First-principles data

Q: What does HSE06+D3 give for antifluorite Mg2Sn (Fm-3m)?
A: The volume per atom is 24.4 Å³/atom.
As measured, it has a volume of 25.73 Å³/atom (diffraction).

Task: estimate the PET-MAD (a learned potential that was trained on r2SCAN), at its own relaxed structure and not DFT's result for Pt₂Si (#139).
Answer: volume per atom 15.4 Å³/atom
Measurements on it find a volume of 15.49 Å³/atom (diffraction).

Q: What does optB88-vdW give for RbAuI₃ (#12)?
A: The volume per atom is 40.5 Å³/atom.
In experiments on it, the volume is 40.85 Å³/atom (295 K, diffraction).

Task: estimate the optB88-vdW result for D022 TaPd3 (I4/mmm).
Answer: volume per atom 15.5 Å³/atom
In the lab, it shows a volume of 15.01 Å³/atom (diffraction).

Task: estimate the DFT-PBE result for BaAg₂SnS₄ (#23).
Answer: volume per atom 26.1 Å³/atom
In experiments on BaAg2SnS4 (I222), the volume is 24.78 Å³/atom (diffraction).

Task: estimate the HSEsol result for AgSbO3 (Fd-3m).
Answer: volume per atom 13.3 Å³/atom
In experiments on AgSbO3 (Fd-3m), the volume is 13.44 Å³/atom (298 K, diffraction).

Task: estimate the DFT-HSE06 result for C15 PrPt₂.
Answer: volume per atom 19.6 Å³/atom
Experiment gives it a volume of 19.09 Å³/atom (diffraction).

Task: estimate the vdW-DF3-opt2 result for trirutile CoSb₂O₆.
Answer: volume per atom 11.5 Å³/atom
As measured, CoSb2O6 (P42/mnm) has a volume of 11.14 Å³/atom (diffraction).

Task: estimate the revPBE+D3 result for Th3P4-type Nd₃Te₄.
Answer: volume per atom 29.3 Å³/atom
Experimentally, Nd3Te4 (I-43d) has a volume of 29.95 Å³/atom (diffraction).

Q: What does DFT-r2SCAN give for half-Heusler TiNiSb?
A: The volume per atom is 17.3 Å³/atom.
Experiment gives TiNiSb (F-43m) a volume of 16.92 Å³/atom (diffraction).

Q: What does DFT-PBE give for Ba₄Ru₃O₁₀ (#64)?
A: The volume per atom is 15.1 Å³/atom.

Task: estimate the MS2 result for orthorhombic SmCrO₃.
Answer: volume per atom 11.2 Å³/atom
In the lab, SmCrO3 (Pm-3m) shows a volume of 11.50 Å³/atom (diffraction).

Task: estimate the HSEsol result for CrB-type ZrPd.
Answer: volume per atom 18.4 Å³/atom

Task: estimate the r2SCAN+rVV10 result for KOs2O6 (Fd-3m).
Answer: volume per atom 14.1 Å³/atom
When it is measured, the volume is 14.25 Å³/atom (diffraction).

Q: What does MS2 give for α-Mg₃Sb₂?
A: The volume per atom is 25.9 Å³/atom.
In experiments on it, the volume is 26.18 Å³/atom (diffraction).

Task: estimate the LAK result for monoclinic GeP.
Answer: volume per atom 23.8 Å³/atom
As measured, GeP (C2/m) has a volume of 20.75 Å³/atom (90 K, diffraction).

Task: estimate the rVV10 result for K2CuIn3Se6 (C2/c).
Answer: volume per atom 30.2 Å³/atom
In experiments on it, the volume is 28.88 Å³/atom (293 K, diffraction).

Task: estimate the HSEsol result for zinc-blende AlP (#216).
Answer: volume per atom 20.3 Å³/atom

Task: estimate the r2SCAN+D4 result for DyCuGe (P63mc).
Answer: volume per atom 18.5 Å³/atom

Task: estimate the r2SCAN+D4 result for K₃GdF₆ (#14).
Answer: volume per atom 18.7 Å³/atom

Task: estimate the rVV10 result for Ti₃GeC₂ MAX phase.
Answer: volume per atom 12.6 Å³/atom

Q: What does DFT-r2SCAN give for B₆P (#166)?
A: The volume per atom is 8.7 Å³/atom.

Q: What does HSEsol give for SrHI3O9 (P21/c)?
A: The volume per atom is 14.4 Å³/atom.

Task: estimate the rVV10 result for KSb₅S₈ (#7).
Answer: volume per atom 26.7 Å³/atom